{"formula": "C12H8O2S", "sg": "C2/c", "case": "at 1 GPa", "xc": "rVV10", "volume [Å³ per atom]": 9.7, "lab value": "C12H8O2S (C2/c) at ambient pressure: volume 10.61 Å³/atom (173 K, diffraction)"}
{"formula": "orthorhombic SiP", "sg": "Cmc21", "xc": "r²SCAN+D3(BJ)", "volume [Å³ per atom]": 20.5, "lab value": "volume 20.64 Å³/atom (293 K, diffraction)"}
{"formula": "HfTi4MoSi4", "sg": "P4/m", "case": "+1.2% uniaxial strain along [110]", "xc": "r2SCAN", "volume [Å³ per atom]": 15.4}
{"formula": "monoclinic benzene (C6H6)", "sg": "P2_1/c", "case": "at 3 GPa", "xc": "r²SCAN+D3(BJ)", "volume [Å³ per atom]": 7.7, "lab value": "C6H6 (P21/c) at ambient pressure: volume 8.31 Å³/atom (120 K, diffraction)"}
{"formula": "CoMn", "sg": "P3m1", "case": "(10-10) plane strained biaxially by +2.4%", "xc": "CHGNet 0.3.0 (machine-learned potential)", "volume [Å³ per atom]": 10.9}
{"formula": "Au2AgCu2Sn2", "sg": "C2/m", "xc": "r2SCAN", "volume [Å³ per atom]": 18.3}
{"formula": "tin(IV) fluoride", "sg": "C2/c", "case": "at 3 GPa", "xc": "rVV10", "volume [Å³ per atom]": 11.3, "lab value": "SnF4 (I4/mmm) at ambient pressure: volume 13.01 Å³/atom (diffraction)"}
{"formula": "AlCrLu2O6", "sg": "P4/mmm", "xc": "r2SCAN", "remark": "not the ground state", "volume [Å³ per atom]": 10.3}
{"formula": "Ga3Y", "sg": "Pm-3m", "case": "(001) plane strained biaxially by -2%", "xc": "PBEsol", "volume [Å³ per atom]": 18.1}
{"formula": "MgSTe3Zn3", "sg": "R3m", "xc": "PBEsol", "volume [Å³ per atom]": 26.9}
{"formula": "Co3FeNi3", "sg": "P6_3/m", "case": "(0001) plane strained biaxially by -3.6%", "xc": "PBEsol", "volume [Å³ per atom]": 9.9}
{"formula": "HfGeO4", "sg": "P-4m2", "xc": "SevenNet-l3i5 (machine-learned potential)", "volume [Å³ per atom]": 10.8, "lab value": "HfGeO4 (I41/a): volume 10.34 Å³/atom (diffraction)"}